First-principles data

When CuAu-ordered copper thiogallate in #115 is calculated with r²SCAN+rVV10, the average volume per atom is 18.4 Å3/atom. As measured, CuGaS2 (I-42d) has a volume of 18.72 Å³/atom (diffraction).
We ran r²SCAN+U on CaFe2O4 in P-6 and found that its average volume per atom is 10.8 Å3/atom.
We ran r2SCAN meta-GGA on orthorhombic TaMoC in #33 (NSP calculation) and found that its average volume per atom is 13.1 Å3/atom.
When triclinic BiCoAsO6 in #1 is calculated with r²SCAN+U, the average volume per atom is 12.3 Å3/atom.
We ran r²SCAN+rVV10 on CaSe·2H2O in P4mm and found that its average volume per atom is 11.0 Å3/atom.
When tetragonal UMnSiO in #129 is calculated with r²SCAN+rVV10, the average volume per atom is 15.8 Å3/atom.
When LiSm2AuO6 in P21/c (no spin) is calculated with GGA-PBE, the average volume per atom is 12.3 Å3/atom.
When cubic LaMgPd2 in #225 is calculated with GGA-PBE, the average volume per atom is 21.5 Å3/atom.